{"formula": "CoPtNi2Ag4", "sg": "I4mm", "xc": "DFT-HSE06", "remark": "doubtful", "formation energy per atom [eV atom⁻¹]": 0.05}
{"formula": "β-InSe", "sg": "P63/mmc", "case": "+2% biaxial strain in the (0001) plane, other dimensions held", "xc": "PBEsol0", "theoretical Eg [eV]": 1.32, "experiment": "unstrained InSe (P63/mmc): band gap = 1.34 eV (single crystal, 17 K, optical absorption edge)"}
{"formula": "CClN", "sg": "Pmmn", "case": "at 3 GPa", "xc": "rVV10", "average volume per atom [Å³ per atom]": 16.2, "experiment": "CClN (Pmmn) at ambient pressure: volume = 21.63 Å³/atom (diffraction)"}
{"formula": "LuAgSe2", "sg": "P-421m", "xc": "DFT-r2SCAN", "C13 [GPa]": 50.52, "C33 [GPa]": 91.61, "C44 [GPa]": 32.98, "Voigt-Reuss-Hill Poisson ratio ν_VRH": 0.297, "longitudinal acoustic velocity (polycrystalline average) [km/s]": 3.713, "transverse elastic wave velocity in the polycrystal [km/s]": 1.994}
{"formula": "Co5NiCu", "sg": "I4mm", "xc": "DFT-HSE06", "theoretical Eg [eV]": 0.00}
{"formula": "C2H5N7O4", "sg": "P21/c", "xc": "r2SCAN+D3(BJ)", "remark": "doubtful: two programs disagree under rVV10", "c lattice constant [angstrom]": 8.643}
{"formula": "C3H3IN2O3", "sg": "P21/m", "case": "at 3 GPa", "xc": "r2SCANh", "theoretical Eg [eV]": 3.27}
{"formula": "stannite CuMn2InSe4", "xc": "DFT-HSE06", "length of lattice vector a [angstrom]": 5.865, "c lattice constant [angstrom]": 11.78, "density [g/cm³]": 4.951, "⟨dNN⟩ [angstrom]": 2.504, "smallest first-neighbour distance of indium [angstrom]": 2.602, "maximum distance from In to its first-shell neighbors [angstrom]": 2.602, "experiment": "a = 5.811, c = 11.574 Å (powder X-ray diffraction)"}
{"formula": "Zr2WAu", "sg": "P4/mmm", "xc": "MACE-MPA-0 (machine-learned potential)", "min. optical phonon freq. at Γ (imag. as negative) [cm⁻¹]": 81.77}
{"formula": "BaMg2LaFe", "sg": "P4/mmm", "case": "P4/mmm order", "xc": "DFT-PBEsol", "electronic DOS in a window of about ±0.4 eV centered on the Fermi energy [states/eV per atom]": 0.894}
{"formula": "Ti3Ru3IrPt2Sn3", "sg": "Imm2", "case": "+2.25% uniaxial strain along [100]", "xc": "SG4", "remark": "doubtful: the average over energy may be far from the value at the Fermi level itself, and can even change the other way", "electronic DOS in a window of about ±0.4 eV centered on the Fermi energy [states/eV per atom]": 0.423}
{"formula": "HfZr5N6", "sg": "P-62m", "xc": "DFT-r2SCAN", "electronic DOS in a window of about ±0.4 eV centered on the Fermi energy [states/eV per atom]": 0.556}
{"formula": "ScRhSnAl4", "sg": "P4/mmm", "case": "+1% biaxial strain in the (100) plane, other dimensions held", "xc": "SevenNet-l3i5 (machine-learned potential)", "E_strained − E_unstrained [meV per atom]": 2.398, "average of the two in-plane principal stresses (tension taken as positive) [GPa]": 2.043}
{"formula": "C6H18AlCl3N2", "sg": "Pnma", "case": "[100] axis strained uniaxially by +2%", "xc": "HSE06+D3", "theoretical direct band gap [eV]": 7.408, "E_strained − E_unstrained [meV per atom]": -0.087, "uniaxial stress (tension positive) [GPa]": 0.130}
{"formula": "Bi2S3 (bismuth sulfide)", "sg": "P31c", "case": "+1.6% (0001) biaxial strain", "xc": "DFT-HSE06", "length of lattice vector a [angstrom]": 9.460, "c lattice constant [angstrom]": 7.114, "density [g/cm³]": 6.194, "⟨dNN⟩ [angstrom]": 2.548, "smallest first-neighbour distance of sulfur [angstrom]": 2.519, "out-of-plane strain normal to (0001) [%]": -0.228, "experiment": "unstrained Bi2S3 (orthorhombic, Pnma): density = 6.78 g/cm³ (298 K)"}
{"formula": "M-yttrium tantalate", "xc": "DFT-r2SCAN", "energy relative to the P2/c phase [meV per atom]": 4.43}
{"formula": "BaZrO3", "sg": "R-3", "xc": "DFT-r2SCAN", "average volume per atom [Å³ per atom]": 16.4, "experiment": "BaZrO3 (Pm-3m): volume = 14.73 Å³/atom (diffraction)"}
{"formula": "InGaZnO4", "sg": "R3m", "case": "+0.5% biaxial strain in the (10-10) plane", "xc": "DFT-HSE06", "theoretical Eg [eV]": 2.96, "experiment": "unstrained InGaZnO4 (R-3m): band gap = 3.27 eV (powder, optical gap)"}
{"formula": "LaAgSeTe", "sg": "R-3m", "xc": "DFT-PBEsol", "formation energy per atom [eV atom⁻¹]": -1.16}
{"formula": "In2Ga3P5", "sg": "Imm2", "case": "+1.6% biaxial strain in the (100) plane", "xc": "GFN1-xTB (tight binding)", "average volume per atom [Å³ per atom]": 24.1}
{"formula": "ScPbIO6", "sg": "P312", "case": "at the lattice parameters of GaPbIO6", "xc": "DFT-PBEsol", "bulk elastic modulus [GPa]": 119}
{"formula": "Mg2ScWO6", "sg": "R3", "case": "ordered R3 structure with 75% unlike-atom pairs", "xc": "PET-OMat-S (machine-learned potential)", "E − E(R3 order, 100% unlike pairs) [meV per atom]": 7.392}
{"formula": "La4IrRh3Au2", "sg": "Cm", "case": "+1.5% uniaxial strain along [100]", "xc": "vdW-DF-cx", "electronic DOS in a window of about ±0.2 eV centered on the Fermi energy [states/eV per atom]": 0.688}
{"formula": "CoPtRh3Al3", "sg": "P4mm", "xc": "DFT-HSE06", "remark": "doubtful", "electronic DOS in a window of about ±0.2 eV centered on the Fermi energy [states/eV per atom]": 0.370}